YB2C2 (I4/mcm, tetragonal) | HSE06 | E_form: -0.51 eV atom⁻¹
K2H6SiO6 (R-3) | HSE06 | theoretical band gap: 6.96 eV
In (indium) (Cmcm, orthorhombic) | vdW-DF-C09 (remark: doubtful) | mean magnitude of the group velocity on the Fermi surface: 13.30 10⁵ m/s
Ba3CdO4 (Cmmm) | LDA (VWN) | theoretical minimum direct band gap: 1.467 eV
MgY4Se7 (Cm) | PET-OMat-S (machine-learned potential) | cell volume per atom: 25.4 Å³/atom
CaMoB4 (P6/mmm, hexagonal) | PBEsol | ρλ perpendicular to the c-axis: 11.39 10⁻¹⁶ Ω m² | c-axis resistivity–mean free path product: 38.87 10⁻¹⁶ Ω m² | Poisson's ratio (Hill): 0.136 | polycrystalline longitudinal sound velocity: 9.603 km s⁻¹ | polycrystalline transverse sound velocity: 6.233 km s⁻¹ | Debye temperature from elastic constants: 949.5 K
SrHfSe3 (strontium hafnium selenide) (P-1, triclinic) | PBEsol (remark: doubtful: differences from other cells or methods may come from unequal k-meshes, smearings or other settings) | minimum optical phonon frequency ω_min at the Γ point (imaginary modes negative): -41.63 1/cm
corundum-type vanadium sesquioxide (R-3c, rhombohedral), uniaxial strain ε = +1.6% along [0001] | SOGGA11 | average DOS within approximately ±0.2 eV of the Fermi level: 0.603 states/eV per atom | spin polarisation in the vicinity of the Fermi level: 52.95 % | maximum local spin moment: 1.058 μB [experiment: unstrained V2O3 (R-3c): ordered moment 1.2 μB (for V)]
CsAsO3 (Pmmn, orthorhombic) | PBEsol | average ε∞: 3.038 | direction-averaged n(0): 1.743
Pb4CdSTe4 (R-3m), +0.8% biaxial strain in the (0001) plane | HSE06 (remark: without LO-TO splitting) | highest-frequency Γ mode without LO–TO splitting: 187 1/cm
BeCd2O3 (Imm2) | r²SCAN+rVV10 (remark: doubtful) | hole effective mass (harmonic mean over directions): 0.525 m_0
Be2CdZnSe4 (P3m1, trigonal) | MACE-MPA-0 (machine-learned potential) (remark: without LO-TO splitting) | highest-frequency Γ mode without LO–TO splitting: 539 1/cm
MoVS3Se (P3m1, trigonal) | rVV10 | minimum optical phonon frequency ω_min at the Γ point (imaginary modes negative): 28.71 1/cm
Mg2Ge4Te3Se3 (Cm, monoclinic) | PBEsol | mean Te–neighbor distance (6 nearest neighbors): 2.926 Å
AgNaCdSiS4 (I-4, tetragonal) | HSE06 | theoretical minimum direct band gap: 2.932 eV | hole effective mass (harmonic mean over directions): 1.224 m_0 | Voigt–Reuss–Hill shear modulus: 16.34 GPa | Hill Young's modulus EH: 44.16 GPa | elastic constant C11: 64.11 GPa | elastic constant C12: 44.64 GPa
CrB (chromium monoboride) (Cmcm, orthorhombic), +2.4% shear, axes [100] and [010] | PBEsol | minimum optical phonon frequency ω_min at the Γ point (imaginary modes negative): 285.0 1/cm
Cs3Cl2Br (P-3m1, trigonal) | HSE06 | theoretical band gap: 5.67 eV
GaBNP (P3m1, trigonal), pressurized to 8 GPa | r²SCAN | a-axis lattice constant: 3.142 Å | c-axis lattice parameter: 5.292 Å | density: 4.607 g/cc | ⟨dNN⟩: 1.759 Å | shortest N–neighbor distance in the first coordination shell: 1.570 Å | first-shell N bond distance (max.): 1.570 Å
Ga4AlN2Sb3 (R3m) | PET-MAD-S 1.6 (machine-learned potential) | cell volume per atom: 21.4 Å³/atom
YCu2Sn (Fm-3m) | HSE06 | average DOS within approximately ±0.2 eV of the Fermi level: 0.224 states/eV per atom | mean magnitude of the group velocity on the Fermi surface: 10.73 10⁵ m/s | Voigt–Reuss–Hill shear modulus: 39.59 GPa | Hill Young's modulus EH: 103.7 GPa | elastic constant C11: 147.2 GPa | elastic constant C12: 55.09 GPa
MgLaNi2P2 (P-3m1, trigonal) | r²SCAN | a-axis lattice constant: 3.973 Å | c-axis lattice parameter: 7.027 Å | density: 5.921 g/cc | ⟨dNN⟩: 2.482 Å
MgZnTl2F6 (Fm-3m, cubic) | PET-MAD-S 1.6 (machine-learned potential) | Debye temperature from elastic constants: 308.7 K
LaSc3N4 (P-43m, cubic), lattice fixed to that of YSc3N4 | PBEsol | theoretical band gap: 2.11 eV
L12 Pt3Ag (Pm-3m) | LDA | cell volume per atom: 14.9 Å³/atom [experiment: volume 14.83 Å³/atom (diffraction)]